- monoclinic cobalt metagermanate, FM state: PBEsol+U net spin moment 0.6 μB/atom
- iron monoxide (space group Fm-3m), +1.5% axial strain in the [111] direction: PBE net spin moment 2.0 μB/atom
- FeNi₅ (space group P-3m1), under 4 GPa pressure: WC net spin moment 1.0 μB/atom
- Mn₂CoNi (space group Pmmm): LDA (remark: not the ground state) net spin moment 0.0 μB/atom
- MnPt₂Co (space group P3m1): r2SCAN (remark: not the ground state) net spin moment 1.6 μB/atom
- B2 CoGa (space group Pm-3m): r2SCAN net spin moment 0.2 μB/atom
- Cu₃Co (space group Pmm2): rSCAN net spin moment 0.5 μB/atom
- ZnCoTe2 (space group Pmmm): PBEsol net spin moment 0.0 μB/atom
- Fe3Pt3PdNi5 (space group Pm), +1% uniaxial strain along [100]: r2SCAN net spin moment 1.3 μB/atom
- Mn₂CuAs₂O₈ (space group P2₁/c): r2SCAN net spin moment 0.7 μB/atom
- CrTaS4 (space group Cmmm): PBE net spin moment 0.4 μB/atom
- L12 FePt₃: LDA (remark: not the ground state) net spin moment 1.0 μB/atom; vs lab value: FePt3 (disordered, Fm-3m): saturation moment per atom 1 μB (disordered by plastic deformation, 24.9 at.% Fe)
- KLaRu₂O₆ (space group I-42m), (001)-plane biaxial strain: -1.5%: PBEsol net spin moment 0.3 μB/atom
- Mn₃Pd (space group P-6m2): r2SCAN (remark: doubtful) net spin moment 1.1 μB/atom
- cobalt blue (CoAl₂O₄): PBE+U net spin moment 0.0 μB/atom
- FeRh₃Pb₅ (space group Fmmm): PBE net spin moment 0.2 μB/atom
- bcc Fe (space group Im-3m): SCAN net spin moment 2.6 μB/atom; vs lab value: saturation moment per atom 2.2 μB (bulk)
- YErV₂O₈ (space group I-4), +3% (001) biaxial strain, out-of-plane dimension fixed: PBEsol net spin moment 0.2 μB/atom
- cadmium selenochromite spinel, under uniaxial strain of +2% in the [111] direction, other dimensions fixed: WC net spin moment 0.9 μB/atom; vs lab value: CdCr2Se4 (Fd-3m): net moment 0.857 μB/atom (at a low temperature, by SQUID magnetometry, on a polycrystal)
- ZrCo₂ (space group Fd-3m), with the lattice vectors of ZrW₂: vdW-DF net spin moment 0.6 μB/atom
- Gd₃La₃Ga₂O₁₀ (space group Fmm2): HSE06 net spin moment 1.2 μB/atom
- Mn₃FeP₄ (space group Pm), (010)-plane biaxial strain: +0.75%: PBE net spin moment 0.6 μB/atom
- CoNi2RhAl4 (space group P4/mmm): LDA net spin moment 0.0 μB/atom
- TiVS₄ (space group P-3m1): r2SCAN+rVV10 net spin moment 0.2 μB/atom